Simulation summary

According to r²SCAN, Ru2AgGa4 in I4/mmm has a volume of 15.6 Å³ per atom. Experiment gives TiN (Fm-3m) a volume of 9.49 Å³/atom (diffraction). At the PBEsol level, rock-salt TiN in Fm-3m shows a volume of 9.3 Å³ per atom. According to r²SCAN+D3(BJ), As$_{3}$PS$_{6}$ in Pm, monoclinic has a calculated smallest direct gap of 0.832 eV. According to BEEF-vdW, RbY$_{2}$InS$_{4}$ in P-6m2, hexagonal has a volume of 27.3 Å³ per atom.